DFT results

tetragonal LuTaO4 [I-4m2] by LDA => mean atomic volume 13.9 Å³ per atom [measured: LuTaO4 (P2/c): volume 11.92 Å³/atom (diffraction)]
rhombohedral Ca2SSe [R3m] by OFR2 => mean atomic volume 24.1 Å³ per atom
orthorhombic ZrRhNiCu [Pmmm] by HSE06 => formation energy -0.57 eV per atom
orthorhombic MgZn2SSe2 [Cmc2_1] by PBEsol (remark: without LO-TO splitting) => maximum zone-center phonon frequency (no LO-TO splitting) 337 cm-1
monoclinic In3GaAsPSb2 [Cm], (001) biaxial strain, ε = -0.5% by PBEsol => mean atomic volume 28.9 Å³ per atom
TaTiMo2 [Cmmm], on the lattice of TaWMo2 by HSE06 => electronic density of states near the Fermi level (within about 0.2 eV) 0.899 states/eV per atom, mean Fermi speed 4.129 10⁵ m/s
cadmoselite (CdSe), (10-10) biaxial strain, ε = -0.5% by HSE06 => theoretical bandgap energy 1.58 eV [measured: unstrained CdSe (hexagonal, P63mc): band gap 1.74 eV]
tetragonal In2SiS [I-42d] by PET-MAD-S 1.6 (machine-learned potential) => formation energy -0.24 eV per atom